Simulation summary

At the r2SCAN meta-GGA level, ordered Sc$_{0.5}$Al$_{0.5}$N [I4$_1$/amd] (+1.5% biaxial strain in the (001) plane) shows a strain perpendicular to the (001) plane of -0.882 %.
At the HLE16 level, WSTe [R3m] (at 3 GPa) shows a calculated band gap of 0.81 eV.
According to DFT (PBEsol), B$_5$N$_4$As [I-4] (remark: without LO-TO splitting) has a maximum zone-center phonon frequency (no LO-TO splitting) of 1008 cm-1.
According to MACE-MPA-0 (machine-learned potential), VIrCo [P6$_3$/mmc] (-1.5% biaxial strain in the (0001) plane) has a lowest optical phonon frequency at Γ (imaginary shown as negative) of 108.4 cm-1.
According to PET-OMAD-S (machine-learned potential), Ca$_2$PdPtH$_8$ [C2/m] (remark: doubtful: it relaxed to a cell whose proportions differ from the given one's by over 8%) has a cell volume per atom of 10.4 Å³/atom.
According to HISS, Ca$_3$Cd$_2$Sb$_4$ [C2/m] has a DOS near E$_F$ (about ±0.2 eV) of 0.059 states/eV per atom.
According to r2SCAN meta-GGA, BeZn$_3$Cd$_2$S$_4$Se$_2$ [P1] has a ρ$_{calc}$ of 4.665 g cm⁻³, an average nearest-neighbor distance of 2.303 Å, a lattice parameter along the a axis of 6.349 Å, a b-axis lattice constant of 6.765 Å, a lattice constant c of 6.820 Å and an average distance from Be to its 4 nearest neighbors of 2.170 Å.
According to GW (G₀W₀@r²SCAN), ordered In$_{0.5}$Ga$_{0.25}$Al$_{0.25}$As [R3m] has a calculated smallest valence-to-conduction band gap at the same k-point of 0.961 eV.
At the r2SCAN meta-GGA level, AgPN2 [I-42d] (at 16 GPa) shows a lowest optical phonon frequency at Γ (imaginary shown as negative) of 106.0 cm-1, a one-third of the trace of the high-frequency dielectric tensor of 5.487, a direction-averaged n(0) of 2.342 and a birefringence Δn (n$_e$ − n$_o$) of -0.065.
At the r²SCAN+rVV10 level, omega-phase niobium shows a DOS near E$_F$ (about ±0.2 eV) of 0.961 states/eV per atom and a mean carrier speed at the Fermi energy of 4.654 10⁵ m/s.
At the HSE06 hybrid DFT level, NbSnSeTe$_3$ [P3m1] shows a DOS near E$_F$ (about ±0.2 eV) of 0.697 states/eV per atom.
According to PET-MAD-S 1.6 (machine-learned potential), Mo$_4$RuAlN$_2$ [P-6m2] has an elastic modulus C$_{44}$ of 68.26 GPa, a polycrystalline Poisson's ratio ν (Hill average) of 0.316, a longitudinal sound speed in the polycrystalline material of 6.367 km s⁻¹, a polycrystalline transverse sound velocity of 3.300 km s⁻¹ and a θ$_D$ from elastic constants of 474.1 K.
Experimentally, TaCo2Al (Fm-3m) has a saturation moment per atom of 0.375 μB (L2_1). At the BEEF-vdW level, L21 TaCo$_2$Al shows a magnetic moment of 0.50 μB per atom.
When unstrained SiC (cubic, F-43m) is measured, the smallest direct gap is 6.0 eV (300 K). At the HSE03 level, wurtzite silicon carbide (+2.4% uniaxial strain along [1-100]) shows a calculated smallest valence-to-conduction band gap at the same k-point of 4.636 eV.
According to HSE06 hybrid DFT, BeAgVO$_4$ [I-4] has a conduction-band effective mass of 1.83 mₑ.
At the DFT (PBEsol) level, LuVO$_4$ (lutetium orthovanadate) [P2/c] shows a lowest optical phonon frequency at Γ (imaginary shown as negative) of 89.10 cm-1, a one-third of the trace of the high-frequency dielectric tensor of 6.159 and a direction-averaged n(0) of 2.482.
According to r2SCAN meta-GGA, HfZrN2 [R-3m] has a calculated band gap of 0.00 eV.
According to PET-OMat-S (machine-learned potential), CaGaAlSe$_2$S$_2$ [P2$_1$] has a Hill-averaged shear modulus G$_H$ of 11.37 GPa, an E$_{Hill}$ of 31.59 GPa, a maximum zone-centre vibrational frequency of the computational cell of 428.5 cm-1, a mixing energy relative to CaGaAlS$_4$ and CaGaAlSe$_4$ in the Cmcm structure of 6.044 meV atom⁻¹, a polycrystalline Poisson's ratio ν (Hill average) of 0.389 and a longitudinal sound speed in the polycrystalline material of 4.301 km s⁻¹.
According to DFT (PBEsol), Mg2Cd3STe4 [R3m] (remark: without LO-TO splitting) has a maximum zone-center phonon frequency (no LO-TO splitting) of 290 cm-1.
At the DFT (PBEsol) level, TiTaNbIr [F-43m] (-1% biaxial strain in the (001) plane) (remark: without LO-TO splitting) shows a maximum zone-center phonon frequency (no LO-TO splitting) of 268 cm-1.
At the r²SCAN+SOC level, Sc2Al3N5 [Imm2] shows a calculated band gap of 3.12 eV.
According to DFT (PBEsol), LaPd4Zn [F-43m] has a bulk modulus K of 135 GPa.
According to DFT-LDA, CuSnBi [F-43m] (at 4.5 GPa) has a cell volume per atom of 22.0 Å³/atom.
At the HSE06 hybrid DFT level, ordered In$_{0.25}$Al$_{0.75}$P [Cm] shows a calculated band gap of 2.16 eV.
At the MACE-MPA-0 (machine-learned potential) level, NbSnSe$_2$ [P-6m2] shows a cell volume per atom of 24.3 Å³/atom.
According to PET-OMat-S+D3(BJ) (machine-learned potential), ordered Cs$_{0.5}$Li$_{2.5}$Bi [P3m1] has a ΔE$_f$ of -0.47 eV/atom.
At the HSE06 hybrid DFT level, Zr$_3$SnO$_8$ [Cm] shows a maximum zone-centre vibrational frequency of the computational cell of 849.5 cm-1 and a mixing energy relative to SnO$_2$ and ZrO$_2$ in the C2/m structure of -2.019 meV atom⁻¹.
According to HSE06 hybrid DFT, PtGaGe [F-43m] has a cell volume per atom of 17.7 Å³/atom.
When unstrained PbSe (Fm-3m) is measured, the volume is 28.71 Å³/atom (diffraction). According to r2SCAN meta-GGA, rock-salt lead selenide (+2.4% biaxial strain in the (110) plane) has a cell volume per atom of 30.4 Å³/atom.
According to HSE06 hybrid DFT, SrN$_2$ (strontium diazenide) [I4/mmm] has a DOS near E$_F$ (about ±0.2 eV) of 0.366 states/eV per atom and a mean carrier speed at the Fermi energy of 6.875 10⁵ m/s.
At the HSE06 hybrid DFT level, Y$_5$SbBi$_4$ [Immm] shows a ΔE$_f$ of -1.20 eV/atom.
At the MGGAC level, Rb2Na2SeTe [P4mm] (remark: doubtful) shows a harmonic mean of the directional hole effective masses of 1.312 mₑ.